Q: What does PET-OMat-S (machine-learned potential) give for Sn2CSiO8 (C2) (+2% biaxial strain in the (100) plane)?
A: The cell volume per atom is 14.5 Å3/atom.

Q: What does PET-OMat-S (machine-learned potential) give for Zn5S3Se2 (R3m) (+2.4% uniaxial strain along [1-100])?
A: The cell volume per atom is 21.8 Å3/atom.

Q: What does DFT-PBEsol give for sinoite (Si2N2O)?
A: The cell volume per atom is 12.0 Å3/atom.
In the lab, it shows a volume of 11.70 Å³/atom (diffraction).

Q: What does DFT-PBE give for ordered W0.5Mo0.5 (No. 166)?
A: The cell volume per atom is 16.4 Å3/atom.